DFT results

Calculations on LaHCl (R-3m) with r2SCAN+rVV10 yield a V/N of 22.2 Å3/atom.
As measured, InPS4 (I-4) has a volume of 23.87 Å³/atom (diffraction). Calculations on InPS<sub>4</sub> (I-4) with HSE06+D3 yield a V/N of 23.1 Å3/atom.
Calculations on SrAs (R-3m) with r2SCAN+rVV10 yield a V/N of 30.6 Å3/atom.
Calculations on KPd<sub>2</sub>Se<sub>3</sub> (P-3m1) with optB86b-vdW yield a V/N of 25.1 Å3/atom.
With DFT (r2SCAN), we obtain for Th<sub>3</sub>Cd<sub>2</sub>C (Cmmm) a V/N of 25.5 Å3/atom.
In experiments on Zn2(HPO3)2·5H2O (P-1), the volume is 10.13 Å³/atom (diffraction). Calculations on Zn<sub>2</sub>(HPO<sub>3</sub>)<sub>2</sub>·5H<sub>2</sub>O (P-1) with DFT (r2SCAN) yield a V/N of 9.9 Å3/atom.
Calculations on BiSF (Pnma) with r2SCAN+rVV10 yield a V/N of 18.9 Å3/atom.
With DFT (r2SCAN), we obtain for Rh2NbSn (I4/mmm) a V/N of 16.1 Å3/atom.
With DFT (r2SCAN), we obtain for BaCu<sub>2</sub>Sn<sub>2</sub> (C2/m) a V/N of 24.5 Å3/atom.
In the lab, Rh2Sb (Pnma) shows a volume of 15.89 Å³/atom (diffraction). Calculations on Rh2Sb (Pnma) with DFT (r2SCAN) yield a V/N of 16.1 Å3/atom.
With r2SCAN+rVV10, we obtain for SrAuO<sub>2</sub> (P4/mmm) a V/N of 14.9 Å3/atom.
Experimentally, VB2 (P6/mmm) has a volume of 7.82 Å³/atom (diffraction). With DFT (r2SCAN), we obtain for VB2 (I41/amd) a V/N of 7.8 Å3/atom.
With hybrid DFT (HSE06), we obtain for RbIn(CO<sub>3</sub>)<sub>2</sub> (R-3) a V/N of 14.3 Å3/atom.
Calculations on YIn<sub>2</sub>Te (P4/mmm) with r2SCAN+rVV10 yield a V/N of 28.2 Å3/atom.
In experiments on LaN (Fm-3m), the volume is 18.30 Å³/atom (diffraction). Calculations on rock-salt LaN with r2SCAN+rVV10 yield a V/N of 18.5 Å3/atom.
In experiments on SrHg2 (P6/mmm), the volume is 27.13 Å³/atom (diffraction). With DFT (r2SCAN), we obtain for SrHg<sub>2</sub> (P6/mmm) a V/N of 28.6 Å3/atom.
Calculations on Bi2Cu2HgS5 (R3m) with r2SCAN+rVV10 yield a V/N of 22.3 Å3/atom.
With r2SCAN+rVV10, we obtain for KAuI<sub>2</sub> (I4/mcm) a V/N of 37.9 Å3/atom.
Calculations on LiMgF<sub>3</sub> (R3c) with DFT (r2SCAN) yield a V/N of 9.9 Å3/atom.
With DFT (r2SCAN), we obtain for LuGa (Cmcm) a V/N of 22.0 Å3/atom.
Calculations on LaLuSc<sub>2</sub>O<sub>6</sub> (P2<sub>1</sub>/m) with DFT (r2SCAN) yield a V/N of 12.7 Å3/atom.
Calculations on Ta<sub>3</sub>SnH<sub>2</sub> (P4<sub>2</sub>/mmc) with DFT (r2SCAN) yield a V/N of 13.1 Å3/atom.
In experiments on BaTiO3 (R3m), the volume is 12.84 Å³/atom (diffraction). Calculations on rhombohedral perovskite BaTiO<sub>3</sub> with HSE06+D3 yield a V/N of 12.4 Å3/atom.
Calculations on ThP<sub>2</sub> (P2<sub>1</sub>/m) with DFT (r2SCAN) yield a V/N of 22.8 Å3/atom.